Computed values

| formula | space group | system | observed | theory | remark | highest optical phonon frequency at Γ [1/cm] |
|---|---|---|---|---|---|---|
| SbGa$_{7}$PAs$_{7}$ | Cm | - | - | MACE-MPA-0 (machine-learned potential) | without LO-TO splitting | 318 |
| GeSi3 | R3m | - | Si0.75Ge0.25 (diamond-type random alloy, Fd-3m): highest zone-centre phonon 502 cm⁻¹ (film, 300 K, Raman scattering) | DFT-PBE | without LO-TO splitting | 485 |
| Ag$_{3}$Li | Pm$\bar{3}$m | - | - | DFT-r2SCAN | without LO-TO splitting | 294 |
| NiSi | Pmmn | +3.6% biaxial strain in the (010) plane, other dimensions held | NiSi (Pnma): highest zone-centre phonon 398 cm⁻¹ (film, Raman scattering at room temperature) | DFT (LDA) | without LO-TO splitting | 364 |
| γ-Mg$_{2}$GeO$_{4}$ | - | +2% equibiaxial strain in (110) | unstrained Mg2GeO4 (Fd-3m): highest zone-centre phonon 777 cm⁻¹ (powder, Raman) | DFT-PBEsol | without LO-TO splitting | 720 |
| ReMoSe4 | P-6m2 | - | - | PBE+D3(BJ) | without LO-TO splitting | 337 |
| Al$_{2}$TeSe | - | atomically thin sheet | - | PET-MAD-S 1.6 (machine-learned potential) | without LO-TO splitting | 431 |
| CuInSe2 | P-4m2 | +3% uniaxial strain along [001] | unstrained CuInSe2 (I-42d): highest zone-centre phonon 212 cm⁻¹ (unpolarised far-infrared reflectivity) | PET-OMat-S (machine-learned potential) | without LO-TO splitting | 199 |
| Zn$_{3}$CdS$_{4}$ | Amm2 | - | - | PBE+D4 | without LO-TO splitting | 347 |
| NiAs-type MnSe | P63/mmc | - | - | DFT-r2SCAN | without LO-TO splitting | 217 |
| BiMgLaSb | P4/nmm | - | - | MACE-MPA-0 (machine-learned potential) | without LO-TO splitting | 217 |
| SrCaCd2O4 | P4/mmm | - | - | SevenNet-0 (machine-learned potential) | without LO-TO splitting | 543 |
| 4H-SiC | - | -3% uniaxial deformation along [0001] | unstrained SiC (3-layer polytype, F-43m): highest zone-centre phonon 795 cm⁻¹ (Raman) | DFT-PBEsol | without LO-TO splitting | 951 |
| HgCdSSe | P3m1 | ε$_{biax}$ = -3% in the (0001) plane, all other strains zero | - | Stillinger-Weber (force field) | without LO-TO splitting | 362 |
| Cu$_{2}$Th | P6/mmm | - | - | DFT-PBEsol | without LO-TO splitting | 196 |
| Zn$_{2}$SeTe | R3m | +1.5% equibiaxial strain in (0001) | - | DFT-PBEsol | without LO-TO splitting | 210 |